Q: What does HSE06 give for Ba2CaB2N4 (space group P21/c)?
A: The calculated energy gap including spin-orbit interaction is 3.59 eV.

Q: What does r²SCAN+rVV10 give for Ta4V2Re4O29 (space group C2)?
A: The ρ is 6.50 g/cm³, the energy relative to the most stable decomposition products is 40 meV per atom and the cohesive energy (E_coh) is 6.35 eV atom⁻¹.

Q: What does r²SCAN give for Ta14Ni35Pd6Cu (space group Pm)?
A: The mean atomic volume is 12.6 Å3/atom.

Q: What does PBEsol give for CrB-type BMn?
A: The maximum on-site magnetic moment is 1.59 μB, the saturation magnetic polarisation J_s is 1.18 T, the modulus of the electron spin polarization P(E_F) is 10 % and the E(lowest non-FM order) − E(FM) is 23 meV per magnetic atom.
Measurements on BMn (Cmcm) find a saturation moment per atom of 0.77 μB (10 K, vibrating-sample magnetometry).

Task: estimate the r²SCAN result for the (10-10) surface of OsPt7Ru8Sc15V (space group R3m, no. 160).
Answer: surface energy 2.10 J/m^2

Task: estimate the r²SCAN+rVV10 result for GaTe (space group R-3m, no. 166).
Answer: net magnetic moment μ 0.00 μB per atom

Task: estimate the r²SCAN+U result for the (102) surface of CrO4W (space group P21/c, no. 14).
Answer: surface energy 1.50 J/m^2

Task: estimate the r²SCAN+rVV10 result for Se5SrZn4 (space group P213, no. 198).
Answer: ΔE_f -1.06 eV atom⁻¹

Q: What does r²SCAN give for AgInS4Zn2 (space group I-4, no. 82)?
A: The ΔE_f is -0.77 eV atom⁻¹.

Q: What does r²SCAN give for perovskite LaLuO3?
A: The ρ is 8.17 g/cm³, the energy relative to the most stable decomposition products is -10 meV per atom and the cohesive energy (E_coh) is 7.11 eV atom⁻¹.

Task: estimate the r²SCAN result for the (110) surface of Li8Al (space group I4/mmm).
Answer: WF 3.11 eV

Q: What does r²SCAN give for La7Sc8ThO24 (space group P-1)?
A: The ΔE_f is -3.80 eV atom⁻¹.

Task: estimate the r²SCAN result for AlAsS4Zn4 (space group Cmc21, no. 36).
Answer: mean atomic volume 20.3 Å3/atom

Task: estimate the a search for surface states (r²SCAN+rVV10) result for Mg2TeSe (space group P-4m2) (remark: may differ on a face or cut of like energy).
Answer: calculated surface E_g with a semi-local functional 2.29 eV

Task: estimate the r²SCAN result for CaLaSi2 (space group Pmmn, no. 59).
Answer: ρ 3.93 g/cm³, energy relative to the most stable decomposition products 16 meV per atom, cohesive energy (E_coh) 4.55 eV atom⁻¹ and density of states at the Fermi level 0.50 per eV per atom

Q: What does r²SCAN+D4 give for the (012) surface of BiCu2SbS4 (space group P21/m)?
A: The surface energy is 0.46 J/m^2.

Task: estimate the r²SCAN result for BiS2Tl (space group Fd-3m, no. 227).
Answer: mean atomic volume 27.0 Å3/atom
In experiments on BiS2Tl (R-3m), the volume is 26.59 Å³/atom (295 K, diffraction).

Task: estimate the r²SCAN result for Ga3O6Sc (space group R3, no. 146).
Answer: mean atomic volume 10.1 Å3/atom

Task: estimate the r²SCAN+U result for BiLaO3 (space group C2/m, no. 12).
Answer: mean atomic volume 18.2 Å3/atom

Task: estimate the r²SCAN result for Hf2LiN3 (space group C2/m, no. 12).
Answer: net magnetic moment μ 0.00 μB per atom

Q: What does PBEsol give for Si22Tc5W7Zn2 (space group Cmmm, no. 65)?
A: The shear elastic modulus is 178 GPa and the tensile modulus is 424 GPa.

Q: What does r²SCAN give for AlCsF4 (space group I41/a, no. 88)?
A: The net magnetic moment μ is 0.00 μB per atom.

Task: estimate the r²SCAN result for AuInNb4Ta2 (space group Pmma, no. 51).
Answer: net magnetic moment μ 0.00 μB per atom

Q: What does r²SCAN give for rock-salt CdS (space group Fm-3m, no. 225)?
A: The K_0 is 82 GPa.
As measured, CdS (hexagonal, P63mc) has a bulk modulus of 61.4 GPa (single crystal, 293 K, Reuss value from single-crystal elastic constants).